Task: estimate the PBEsol result for AsRb2SbZn2 [P-6m2].
Answer: modulus of rigidity (Hill average) 18.86 GPa, Young's modulus (Voigt–Reuss–Hill average) 46.77 GPa, elastic tensor component C11 80.62 GPa, elastic tensor component C12 31.14 GPa, elastic tensor component C13 8.57 GPa and elastic tensor component C33 38.68 GPa

Q: What does HSE06+D3(BJ) give for SSiTe [R-3m] (under biaxial strain of -1.5% in the (0001) plane)?
A: The density of states within about 0.2 eV of the Fermi energy is 0.253 states/eV per atom.

Task: estimate the LDA result for Pt2SSe [Fmmm] (-2.25% axial strain in the [100] direction).
Answer: V/N 19.0 Å^3/atom

Q: What does r2SCAN give for CNb2 [P-3m1]?
A: The V/N is 14.1 Å^3/atom.

Task: estimate the PBEsol result for CsFH2Sr [P4/mmm] (remark: without LO-TO splitting).
Answer: maximum zone-center phonon frequency (no LO-TO splitting) 1049 1/cm

Q: What does PBEsol+U give for AgEuFSe [P4/nmm] (+3% axial strain in the [110] direction)?
A: The total magnetic moment per atom is 1.75 μ_B/atom.

Task: estimate the AM05 result for HfS4Sr2 [I4/mmm] (remark: without LO-TO splitting).
Answer: maximum zone-center phonon frequency (no LO-TO splitting) 393 1/cm

Task: estimate the MACE-MPA-0 (machine-learned potential) result for CaCd2GeSi [I4mm].
Answer: formation energy from the elements -0.21 eV atom⁻¹

Task: estimate the r2SCAN result for V2AlC MAX phase [P63/mmc].
Answer: electron-phonon resistivity at 300 K 19.0 μΩ·cm
As measured, it has a resistivity of 25 μΩ cm (300 K).

Q: What does r2SCAN give for famatinite-type Cu3SbSe4?
A: The V/N is 22.6 Å^3/atom.
In the lab, it shows a volume of 22.59 Å³/atom (diffraction).

Task: estimate the optB86b-vdW result for Zn2GeO4 [Pbam] (remark: doubtful: it includes the strain energy of another functional's geometry).
Answer: formation energy from the elements -1.65 eV atom⁻¹

Q: What does LDA give for Ba3Au2Zn2As4 [P-3m1] (remark: doubtful: it includes the strain energy of another functional's geometry)?
A: The formation energy from the elements is -0.78 eV atom⁻¹.

Q: What does LDA give for Ge3Pb [I-42d]?
A: The density of states within about 0.4 eV of the Fermi energy is 0.117 states/eV per atom.

Q: What does LDA give for B3N2P [I-4m2] (remark: doubtful)?
A: The directionally averaged hole effective mass (harmonic mean) is 0.287 m_0.

Q: What does HSE06 give for CdGa4O8Zn [C2/m]?
A: The calculated E_g^dir is 2.725 eV.

Q: What does HSE06 give for Ga4N3As [P3m1] (-3% uniaxial strain along [1-100])?
A: The calculated VBM–CBM gap is 0.00 eV.

Q: What does PBEsol give for AlGaN2Sc4 [P-6m2]?
A: The V/N is 15.6 Å^3/atom.

Q: What does LDA give for ZrSnPtS4Se2 [Cm] (remark: doubtful: it includes the strain energy of another functional's geometry)?
A: The formation energy from the elements is -0.79 eV atom⁻¹.

Q: What does r2SCAN give for In3GaSe4 [Cmcm]?
A: The calculated E_g^dir is 0.664 eV.

Task: estimate the r2SCAN result for GeO4Sn [I-4m2] (under biaxial strain of -2.4% in the (001) plane).
Answer: E_strain 12.57 meV per atom and average of the two in-plane principal stresses (tension taken as positive) -6.816 GPa

Task: estimate the LAK result for Lu2NS [P6_3/mmc].
Answer: density of states within about 0.2 eV of the Fermi energy 0.316 states/eV per atom

Q: What does r2SCAN+D4 give for Cd2InPN4 [Pmn21]?
A: The effective mass of electrons is 0.20 m_0.

Q: What does PET-MAD-S 1.6+D3(BJ) (machine-learned potential) give for AlAs2Ga [Pmc2_1]?
A: The V/N is 22.6 Å^3/atom.

Task: estimate the PBEsol result for BiCdCs [P4/nmm].
Answer: elastic tensor component C33 21.77 GPa, elastic tensor component C44 5.29 GPa, Voigt-Reuss-Hill Poisson ratio ν_VRH 0.272, isotropic aggregate V_P 2.049 km s⁻¹, polycrystalline shear wave velocity 1.147 km s⁻¹ and θ_D from elastic constants 113.5 K

Task: estimate the PBEsol+DMFT result for VPt3 [Pm-3m].
Answer: long-time d-shell moment in the paramagnet (maximum over sites) 1.356 μB, largest instantaneous d-shell magnetic moment 2.219 μB and quasiparticle mass enhancement factor m*/m_b 2.082

Task: estimate the MS1 result for NiAs-type AuSn.
Answer: density of states within about 0.2 eV of the Fermi energy 0.309 states/eV per atom and average electron speed at the Fermi level 11.41 10⁵ m/s

Task: estimate the AM05 result for cubic perovskite BaNbO3 [Pm-3m] (remark: without LO-TO splitting).
Answer: maximum zone-center phonon frequency (no LO-TO splitting) 524 1/cm

Task: estimate the r2SCAN+D3(BJ)-ATM result for LaO4Ta [C2/m].
Answer: V/N 16.6 Å^3/atom
In experiments on LaO4Ta (Cmc21), the volume is 13.72 Å³/atom (diffraction).

Q: What does HSE06 give for SSbZn [Pmn2_1] (remark: doubtful: it includes the strain energy of another functional's geometry)?
A: The formation energy from the elements is -0.30 eV atom⁻¹.

Q: What does HSE06 give for AgCu7 [P4/mmm]?
A: The density of states within about 0.2 eV of the Fermi energy is 0.230 states/eV per atom.

Task: estimate the r2SCAN+SOC result for AsBi2PRb4Sr4 [I4mm].
Answer: V/N 43.1 Å^3/atom

Q: What does LDA give for N6Nb5Zr [R32] (remark: doubtful: it includes the strain energy of another functional's geometry)?
A: The formation energy from the elements is -1.59 eV atom⁻¹.